DFT results

* weberite-type Gd3NbO7 [C2221, orthorhombic]: r2SCANh theoretical energy gap 3.9 eV
* Mo2Fe3Co [P63/mmc, hexagonal]: N12 theoretical energy gap 0.0 eV
* ordered GeTe0.5S1.5 [C2, monoclinic]: revTPSS theoretical energy gap 1.3 eV
* Y2Cu2In [P4/mbm], +1.6% uniaxial strain along [110]: DFT (PBEsol) theoretical energy gap 0.0 eV
* CuAuSn [I4/mmm], +1% biaxial strain in the (001) plane: hybrid DFT (HSE06) theoretical energy gap 0.0 eV
* La8As4Sb3P [I4/mmm, tetragonal], +4.5% uniaxial strain along [001], other dimensions held: SOGGA theoretical energy gap 0.0 eV
* rhombohedral perovskite LaAlO3, +3% shear strain between [0001] and [11-20]: HSE12s theoretical energy gap 5.2 eV; vs experimental value: unstrained LaAlO3 (rhombohedral perovskite, R-3c): band gap 5.5 eV (single crystal, 300 K, VUV optical absorption)
* Ge8H19AlCl2N2 [P21, monoclinic]: HSE06+D3 theoretical energy gap 4.1 eV
* Cd2Zn4S5Te [P3, trigonal], on the lattice of Mg2Zn4S5Te: hybrid DFT (HSE06) theoretical energy gap 2.8 eV
* Sc3CoCd [P63/mmc, hexagonal]: DFT (PBEsol) theoretical energy gap 0.0 eV
* Hf2ReRh [P4/mmm, tetragonal], on the lattice of Hf2MnRh: DFT (PBEsol) theoretical energy gap 0.0 eV
* C8H8BrNO2 [P21]: HSE06+D3(BJ) theoretical energy gap 3.4 eV